r²SCAN gives orthorhombic Ca2 Ga1 Se1 (No. 63) a V/N of 26 Å^3/atom.
Experiment gives LiAlO2 (P41212) a volume of 10.43 Å³/atom (345 K, diffraction). r²SCAN predicts that LiAlO2 (P4/nmm) has a V/N of 8 Å^3/atom.